Formula	Symmetry	Case	Method	Remark	Result	measured
intermetallic Hf₂Cr₃Mn	R3̄m	+2.4% uniaxial deformation along [112̄0]	r²SCAN	-	mean ε_trans -0.763 %	-
lithium zirconium iridium silicide LiZrIrSi	F4̄3m	-	DFT-LDA	-	ΔEf -0.88 eV per atom	-
Pd2NiIn4	R-3m	-	HSE12s+SOC	-	average DOS within approximately ±0.2 eV of the Fermi level 0.341 states/eV per atom	-
BaSrAu₄Ag₂Zn₄	C2/m	-	HISS	-	average DOS within approximately ±0.4 eV of the Fermi level 0.302 states/eV per atom	-
intermetallic Nb₂IrPt₅	I4/mmm	-1% uniaxial deformation along [100]	r²SCAN	-	wavenumber of the lowest-lying optical phonon at the Brillouin zone centre (negative if imaginary) 61.74 cm⁻¹	-
Cu₂GeS₃	Imm2	-	r²SCAN	without LO-TO splitting	highest optical phonon frequency at Γ 398 cm⁻¹	-
intermetallic Ti₃Pt	Pm3̄n	at a pressure of 4.5 GPa	HSE	-	calculated bandgap 0.00 eV	Ti3Pt (A15, Pm-3n) at ambient pressure: band gap 0 eV (a metal, no gap)
GaAl3As2Sb2	P-4m2	-	SCAN+rVV10	-	volume per atom 25.6 Å³/atom	-
intermetallic TaIr₃	P6₃/mmc	-	LAK	doubtful: it includes the strain energy of another functional's geometry	ΔEf -0.76 eV per atom	-
NaYO2	P63/mmc	+2% uniaxial strain along [11-20], other dimensions held	GGA-PBEsol	-	wavenumber of the lowest-lying optical phonon at the Brillouin zone centre (negative if imaginary) 30.26 cm⁻¹; average high-frequency dielectric constant 3.630; orientationally averaged refractive index in the long-wavelength limit 1.905	-
cobalt indium oxide CoInO₄	P2₁/c	lattice parameters set to IrInO₄ values	GGA-PBEsol	-	average DOS within approximately ±0.4 eV of the Fermi level 0.537 states/eV per atom; spin polarization ratio near the Fermi energy -71.13 %; maximum local spin moment 1.048 Bohr magnetons	-
intermetallic HfZr₄	Immm	-	GGA-PBEsol	-	volume per atom 22.0 Å³/atom	-
HfNbAg	P4/nmm	-	r²SCAN	-	volume per atom 18.8 Å³/atom	-
Au₂InAlS₂Se₂	C2	-	HSE	-	volume per atom 25.5 Å³/atom	-
CaMn₂NAs	Cmcm	-	GGA-PBEsol	without LO-TO splitting	highest optical phonon frequency at Γ 805 cm⁻¹	-
intermetallic Zr₃Sn	Pm3̄m	-	GGA-PBEsol	without LO-TO splitting	highest optical phonon frequency at Γ 186 cm⁻¹	-
TiOsCoGa	F-43m	-	r²SCAN	without LO-TO splitting	highest optical phonon frequency at Γ 271 cm⁻¹	-
Au2SnBi2	P21/m	-	GGA-PBEsol	-	average DOS within approximately ±0.4 eV of the Fermi level 0.425 states/eV per atom	-
intermetallic BaInGa₃	I4̄m2	-	PET-MAD-S 1.6 (machine-learned potential)	-	wavenumber of the lowest-lying optical phonon at the Brillouin zone centre (negative if imaginary) 62.19 cm⁻¹	-
K₂SCl₄IBr	I4	-	M06	-	calculated bandgap 2.82 eV	-
Hg2ZnSeTe2	I-4m2	-	PET-MAD-S 1.6 (machine-learned potential)	-	volume per atom 31.1 Å³/atom	-
RbCaSbI₆	P312	-	GGA-PBEsol	-	electron effective mass m* 1.00 m₀	-
scandium indium aluminum nitride ScInAl₂N₄	P4̄m2	-	GGA-PBEsol	-	electron effective mass m* 0.27 m₀	-
intermetallic TaZr₂W₂Mo	Amm2	-	r2SCAN+SOC	-	average DOS within approximately ±0.2 eV of the Fermi level 0.990 states/eV per atom	-
Na7LiO4	Imm2	-	DFT-LDA	doubtful: it includes the strain energy of another functional's geometry	ΔE_mix vs. P42/mnm Li₂O and P42/mnm Na₂O 21.41 meV per atom	-
tungsten gallium carbide W₂GaC	P6₃/mmc	-	PET-OMat-S (machine-learned potential)	-	C44 104.2 GPa; Poisson's ratio from the Hill-averaged bulk and shear moduli 0.323; longitudinal wave velocity of the polycrystalline aggregate 4.697 km s⁻¹; polycrystalline transverse sound velocity 2.402 km s⁻¹; Debye temperature derived from elastic moduli 335.5 K	-
CdZn₂S₂Se	C222	(001) in-plane biaxial strain of +1.5%, no out-of-plane cell relaxation	HSE	-	mean nearest-neighbour distance 2.460 Å; minimum first-shell distance around Cd 2.595 Å; maximum first-shell Cd–neighbour separation r_max 2.595 Å	-
hafnium zirconium oxide HfZrO₄	P4̄m2	at a pressure of 10 GPa	HSE	-	calculated minimum vertical band gap 5.867 eV	-
CaSiP₂	I4̄2d	-	GGA-PBEsol	-	hole eff. mass (directional harmonic avg.) 0.378 m₀; highest phonon frequency at q = 0 for the cell used in the calculation 506.4 cm⁻¹	-
orthorhombic-II ZrO₂	-	-	DFT-LDA	-	calculated minimum vertical band gap 2.798 eV	ZrO2 (monoclinic, P21/c): smallest direct gap 5.3 eV (electron energy loss spectroscopy)
bismuth aluminum oxide BiAlO₃	P4mm	-	PBEsol+D3(BJ)	-	average high-frequency dielectric constant 5.744; orientationally averaged refractive index in the long-wavelength limit 2.397; linear birefringence (e-ray index minus o-ray index) -0.342	-
Mg3Zn4Te7	R3m	-	TASK	-	calculated bandgap 2.71 eV	-